Calculated properties

- Si$_2$Ti (space group P3$_2$12), $\mathrm{Mg_{Ti}}$, on 1 of 9 sublattice sites: DFT-PBEsol density of states within about 0.4 eV of the Fermi level 0.414 states/eV per atom
- WSSe (space group Pnma), neutral W vacancy, 24-atom cell: DD-r²SCANH (remark: doubtful: the k-mesh, or the interpolation on it, may be too coarse) calculated widest gap near the Fermi level 0.289 eV, calculated gap between filled and empty levels 0.289 eV; vs measured: WSSe (P3m1): optical gap = 1.89 eV (film, 1 layer, 4 K, reflectance contrast and photoluminescence)
- AgF$_2$Rb (10$\bar{1}$0) surface (space group R$\bar{3}$m), d$_{slab}$ = 4.7 Å: DFT-PBEsol mean distance to the nearest neighbour 2.160 Å, distance between the film's outermost nuclei 4.118 Å, shortest distance between two atoms 2.022 Å
- palmierite-type Ba$_3$Nb$_2$O$_8$: DFT-r2SCAN volume 17.4 Å³ per atom; vs measured: volume = 17.29 Å³/atom (diffraction)
- GeInPd$_4$Pt (space group P4/mmm), $\mathrm{Ag_{Pt}}$, on 1 of 4 sublattice sites: HSE12 density of states within about 0.4 eV of the Fermi level 0.187 states/eV per atom
- Hf4IrZn3 (space group Pmmm), neutral Hf vacancy (next to 8 Zn), 32-atom cell, from the pure elements: MS-B86bl (remark: doubtful: it includes the strain energy of another functional's geometry) formation energy 1.37 eV
- Al$_4$Co$_2$Ir (space group R$\bar{3}$m): DFT-PBEsol formation energy -0.57 eV per atom
- IOPu (space group P4/nmm): DFT-PBEsol magnetic moment 1.67 μB per atom
- F$_6$Mn$_2$Sr (010) surface (space group C2/m), d$_{slab}$ = 8.1 Å: HSEsol (remark: not the ground state) magnetic moment 1.11 μB per atom
- AgCo$_5$Ti$_4$ (space group P4/mmm): DFT-r2SCAN lattice constant a 2.993 Å, lattice constant c 14.50 Å, density 7.594 g/cm³, mean distance to the nearest neighbour 2.500 Å, shortest distance between two atoms 2.405 Å
- Mg$_2$STe$_3$Zn$_2$ (space group Pm), $\mathrm{As_{S}}$, on 1 of 4 sublattice sites: r²SCAN+SOC substitution energy 2.46 eV
- Y3FeAl3Si2 (space group P-62m), Ni substituting for Si, 1 in 6: DFT-r2SCAN density of states within about 0.4 eV of the Fermi level 0.558 states/eV per atom
- La3As2S (space group P-3m1), (11-20) surface, 12.8 Å film: DFT-PBEsol (remark: doubtful) density of states within about 0.2 eV of the Fermi level 0.428 states/eV per atom
- Mg2RhAu (space group Fm-3m), neutral Rh-on-Mg antisite, 32-atom cell, from the pure elements: r²SCAN+SOC (remark: doubtful: it includes the strain energy of another functional's geometry) formation energy 1.77 eV
- Co$_8$Mo (001) surface (space group I4/mmm), d$_{slab}$ = 5.2 Å: DFT-r2SCAN (remark: doubtful) work function 4.42 eV
- Br$_2$OV (space group Immm), atomically thin sheet, 1 ML: DFT (LDA) (remark: doubtful) work function 5.85 eV
- AlCo$_3$Ti$_2$ (space group Cmmm): DFT-PBEsol volume 12.3 Å³ per atom
- InSSc$_2$ (space group R$\bar{3}$m): DFT-r2SCAN formation energy -1.35 eV per atom
- KYGeS4 (space group P21), neutral K monovacancy, 28 atoms per supercell: DFT-r2SCAN mean outward shift of the defect site's first shell of neighbours 0.026 Å, largest shift of a host atom 0.131 Å
- Hg$_4$Se$_2$Te$_3$Zn (space group Cm), neutral $\mathrm{V_{Te}}$ (site 3 of 3), 30-atom cell, chemical potentials of the pure elements: DFT-r2SCAN (remark: doubtful: a reported test of magnetic order or of stability may not show what is said of it) formation energy 1.56 eV
- PtPd2Al (space group I4/mcm), (101) surface, 11.1 Å film: BLYP calculated band gap 0.00 eV
- Al$_2$As$_7$GaIn$_4$ (space group P1), neutral $\mathrm{Al_{As}}$ (site 7 of 7), 28-atom cell, chemical potentials of the pure elements: DFT-HSE06 (remark: doubtful: it includes the strain energy of another functional's geometry) formation energy 3.52 eV
- Mg$_2$Pd$_3$Sb (space group P$\bar{3}$m1), neutral $\mathrm{Mg_{Sb}}$, 36-atom cell, chemical potentials of the pure elements: vdW-DF2 (remark: doubtful: it includes the strain energy of another functional's geometry) formation energy -2.10 eV
- Ba$_2$LaO$_6$Ru (space group R$\bar{3}$), neutral $\mathrm{Co_{i}}$, 30-atom host supercell: DFT-PBEsol (remark: not the ground state) calculated gap between filled and empty levels 0.000 eV